Computed values

[DFT (PBE)] AlCd3GaO8Sn (space group Cm), (010) plane strained biaxially by -1% (remark: doubtful): harmonic average of the effective mass of holes over crystal directions = 4.721 m₀
[DFT (PBEsol)] As6BGa5 (space group P3m1), +3% biaxial (10-10) strain at constant perpendicular cell length: mean nearest-neighbour (NN) spacing = 2.390 Å, min. B–1NN distance = 2.096 Å, longest center-to-vertex distance in the B coordination polyhedron = 2.096 Å
[DFT (PBE)] Bi3O7Sb (space group P-1): average volume per atom = 15.5 Å³/atom; vs measured: volume 14.88 Å³/atom (diffraction)
[DFT (PBEsol)] Sr2CoVO6 (space group P4/mmm), at 8 GPa: calculated VBM–CBM gap = 0.00 eV